Formula & Space group & observed & Functional & K$_{0}$ [GPa] \\
\hline
Sn$_{2}$SiGe$_{3}$N$_{8}$ & Pm & - & PET-OMAD-S (machine-learned potential) & 158 \\
Ga4SbAs3 & P-43m & - & PBE & 55 \\
CoAu & P4/mmm & - & PBE & 159 \\
AlIn2P2As & Cm & - & PET-MAD-S 1.6+D3(BJ) (machine-learned potential) & 68 \\
In$_{2}$GaPAs$_{2}$ & P3m1 & - & PBE & 54 \\
Sn2GeSeTe2 & P3m1 & - & PBE & 32 \\
Ti$_{3}$Mo$_{3}$Ga$_{4}$ & Amm2 & - & PET-OMAD-S (machine-learned potential) & 166 \\
Sn2SiGeO8 & Pmmm & - & BLYP & 157 \\
ThSc$_{3}$ & Pm$\bar{3}$m & - & r2SCAN & 53 \\
zinc-blende GaP & F-43m & bulk modulus 87.5 GPa (zinc blende, single crystal, single-crystal XRD in diamond anvil cell) & PET-MAD-S 1.6 (machine-learned potential) & 78 \\
Sr$_{2}$ZrSnO$_{6}$ & Fm$\bar{3}$m & - & PBE & 144 \\
MnCoAlSi & F-43m & - & MACE-MPA-0 (machine-learned potential) & 184 \\
SrCaTi$_{2}$O$_{6}$ & Fm$\bar{3}$m & - & optB88-vdW & 182 \\
NaLiTaNbO$_{6}$ & R3 & - & SevenNet-0 (machine-learned potential) & 92 \\
Zn$_{5}$S$_{4}$Te & I$\bar{4}$m2 & - & Stillinger-Weber (force field) & 88 \\
B$_{2}$AsN & P$\bar{4}$m2 & - & r2SCAN & 206 \\
CoPtNi & P3m1 & - & EAM (force field) & 187 \\
IrPt$_{3}$GeSi$_{3}$ & Pm & - & PET-OMat-S (machine-learned potential) & 178 \\
W$_{4}$Se$_{5}$Te$_{3}$ & P3m1 & - & optB88-vdW & 44 \\
Nb$_{4}$C$_{5}$ & I4/m & - & PET-OMAD-S (machine-learned potential) & 234 \\
Sc2TaNbO8 & C2 & - & PBE & 150 \\
W$_{5}$Ge$_{2}$Si$_{8}$ & I4mm & - & PET-MAD-S 1.6 (machine-learned potential) & 195 \\
Fe$_{2}$Co$_{6}$NiSi$_{3}$ & P$\bar{3}$m1 & - & PET-OMat-S (machine-learned potential) & 203 \\
LaSi$_{2}$NbO$_{8}$ & I$\bar{4}$m2 & - & LDA & 201 \\
HfSnSi$_{2}$O$_{8}$ & Immm & - & PBEsol & 249 \\
InGa$_{2}$Al$_{2}$SbAs$_{4}$ & Cm & - & SevenNet-l3i5 (machine-learned potential) & 56 \\
Cd2Hg4S3Te3 & P3m1 & - & PBEsol & 48 \\
Ga$_{2}$AlN$_{2}$P & Cm & - & MACE-MPA-0 (machine-learned potential) & 106 \\
NiIr$_{3}$ & Pm$\bar{3}$m & - & SevenNet-l3i5 (machine-learned potential) & 323 \\
ZnSiO$_{3}$ & C2/m & ZnSiO3 (ilmenite): bulk modulus 216 GPa (K' assumed 4, static compression XRD) & PBEsol & 180 \\
SrCaAsBr & P4/mmm & - & PBE & 37 \\
Au$_{2}$PTe$_{3}$I$_{2}$ & Pm & - & PET-OMat-S (machine-learned potential) & 30 \\